Simulation summary

HfSn2Se6 (R-3), nanosheet, 1L by HSE06+D3 → calculated band gap 1.17 eV
CaTl3(311) surface (Pm-3m), d_slab = 4.3 Å by GGA-PBEsol → calculated band gap 0.00 eV [observed: bulk CaTl3 (Pm-3m): band gap = 0 eV (a metal, no gap)]
ZrS2 (R-3m), nanosheet, 3 ML by HISS → calculated band gap 2.29 eV [observed: bulk ZrS2 (P-3m1): band gap = 1.82 eV]
CsRbO2Cl (Cm) by mBEEF → calculated band gap 0.00 eV
LaYInGa(110) surface (F-43m), d_slab = 7.9 Å by rMS-RPBEl → calculated band gap 0.00 eV
Cu2FeSnS4 (I-42m) by PBEsol+DMFT (remark: not the ground state) → calculated band gap 0.00 eV [observed: band gap = 1.39 eV (tetragonal stannite, powder, UV-Vis-NIR absorption)]
CuAu2Te4(110) surface (C2/m), d_slab = 7.9 Å by GGA-PBEsol → calculated band gap 0.00 eV
CaIrO3(0001) surface (R-3), d_slab = 14.5 Å by r²SCAN → calculated band gap 0.00 eV [observed: bulk CaIrO3 (post-perovskite, Cmcm): band gap = 0.34 eV (resistivity)]
Ti5Te(100) surface (Cmmm), d_slab = 4.0 Å by HSE → calculated band gap 0.00 eV
CaO2(010) surface (C2/c), d_slab = 5.3 Å by HSE → calculated band gap 2.71 eV
V2GaC(10-10) surface (P63/mmc), d_slab = 5.0 Å by HISS → calculated band gap 0.00 eV
AgAl (P4/nmm), (100) surface, 8.6 Å film by HSE → calculated band gap 0.00 eV
Ta6Nb(100) surface (C2/m), d_slab = 5.1 Å by GGA-PBEsol → calculated band gap 0.00 eV
CaGaAl2(001) surface (Pnma), d_slab = 11.3 Å by r²SCAN+rVV10 → calculated band gap 0.00 eV
Rb2NaIrBr6(10-10) surface (P-3m1), d_slab = 19.1 Å by HSE → calculated band gap 3.27 eV
Hf3Zn2(101) surface (P4/mmm), d_slab = 6.3 Å by HSE → calculated band gap 0.00 eV
Ca3Sn(10-10) surface (P63/mmc), d_slab = 12.3 Å by HSE → calculated band gap 0.00 eV
PdZnIn4 (P4/mmm), (101) surface, 11.1 Å film by r²SCAN+SOC → calculated band gap 0.00 eV
TiCoAl4(010) surface (Amm2), d_slab = 3.9 Å by HSE → calculated band gap 0.00 eV
Hf2N2O (C2/m) by GGA-PBEsol → calculated band gap 1.92 eV
TiBiSe2(11-20) surface (P-6m2), d_slab = 3.5 Å by r²SCAN → calculated band gap 0.00 eV
Cs5CuBi2 (R-3m) by HSEsol → calculated band gap 0.88 eV
Hg3STe2(010) surface (Cmc21), d_slab = 11.5 Å by HSE → calculated band gap 1.12 eV
HfTiS4 (C2/m), nanosheet, 4 ML by HISS → calculated band gap 1.56 eV
Pd8Au2Te(100) surface (C2/m), d_slab = 20.6 Å by r²SCAN → calculated band gap 0.00 eV
MgIr8, (110)-oriented film, ~12 Å thick ({100} of the parent cubic lattice), outermost Ir replaced by Co by HISS → calculated band gap 0.00 eV
Y2FeGa6, (111) film, about 15 Å thick (on the ordered crystal's own axes), with Al for the outermost Ga by HSE → calculated band gap 0.00 eV
LaPt (Cmcm) by GAM → calculated band gap 0.00 eV [observed: band gap = 0 eV (a metal, no gap)]
Sb2SeTe2 (P2/m) by r²SCAN+D3(BJ) → calculated band gap 0.31 eV [observed: Sb2SeTe2 (R-3m): band gap = 0.34 eV (296 K, optical transmission)]
HfRu2Ge (Fm-3m) by GGA-PBEsol → calculated band gap 0.00 eV
Ba3O(110) surface (Cmme), d_slab = 9.0 Å by TM → calculated band gap 0.00 eV
Ba2Ag2Sn(010) surface (C2/c), d_slab = 9.4 Å by HSE → calculated band gap 0.00 eV